{"formula": "Cu2MgO2", "sg": "P-3m1", "xc": "PBE", "formation enthalpy [eV atom⁻¹]": -1.09}
{"formula": "MgNiSn", "sg": "F4̄3m, No. 216", "xc": "r2SCAN", "G [GPa]": 42, "elastic modulus (E) [GPa]": 109}
{"formula": "LaCo₃Ge₂", "sg": "P6/mmm, No. 191", "xc": "r2SCAN", "computed band gap E_g [eV]": 0.00}
{"formula": "MnFeScO₄", "sg": "Imma, No. 74", "xc": "r2SCAN", "calculated density [g/cm^3]": 4.59, "E_compound − E_competing phases [meV per atom]": 20, "crystal binding energy relative to isolated atoms [eV atom⁻¹]": 5.86}
{"formula": "Pb₂AlCl₇", "sg": "P31m, No. 157", "xc": "r²SCAN+rVV10", "atomic volume [Å³ per atom]": 29.9}
{"formula": "NaNi₂S₂", "sg": "P3̄m1, No. 164", "xc": "r2SCAN", "net spin moment [μ_B/atom]": 0.00}
{"formula": "Ca2Co3O8", "sg": "P-1", "xc": "r²SCAN+U+rVV10", "calculated density [g/cm^3]": 4.48}
{"formula": "Rb₂Mg₃GeP₄", "sg": "C222, No. 21", "xc": "r²SCAN+rVV10", "computed band gap E_g [eV]": 1.17}
{"formula": "GdSbF6", "sg": "R3", "xc": "r²SCAN+rVV10", "computed direct band gap [eV]": 3.97}
{"formula": "Na4SeS", "sg": "P4/mmm", "xc": "r2SCAN", "calculated density [g/cm^3]": 2.30, "E_compound − E_competing phases [meV per atom]": 4, "crystal binding energy relative to isolated atoms [eV atom⁻¹]": 2.90}
{"formula": "pyrite-type MnTe₂", "measured": "volume = 27.89 Å³/atom (diffraction)", "xc": "r²SCAN+rVV10", "atomic volume [Å³ per atom]": 27.4}
{"formula": "CsPdF₃", "sg": "Pm3̄m, No. 221", "xc": "r2SCAN", "formation enthalpy [eV atom⁻¹]": -2.14}
{"formula": "Li2BiInF6", "sg": "C2221", "xc": "r2SCAN", "net spin moment [μ_B/atom]": 0.00}
{"formula": "Li₂MgS₂", "sg": "R3m, No. 160", "xc": "r²SCANh", "computed direct band gap [eV]": 4.82, "calculated density [g/cm^3]": 1.80, "E_compound − E_competing phases [meV per atom]": 37}
{"formula": "LiYSF2", "sg": "Cmcm", "xc": "r2SCAN", "formation enthalpy [eV atom⁻¹]": -3.25}
{"formula": "defect pyrochlore KTaO₃", "measured": "KTaO3 (Pm-3m): volume = 12.69 Å³/atom (298 K, diffraction)", "xc": "HSE06", "atomic volume [Å³ per atom]": 14.8}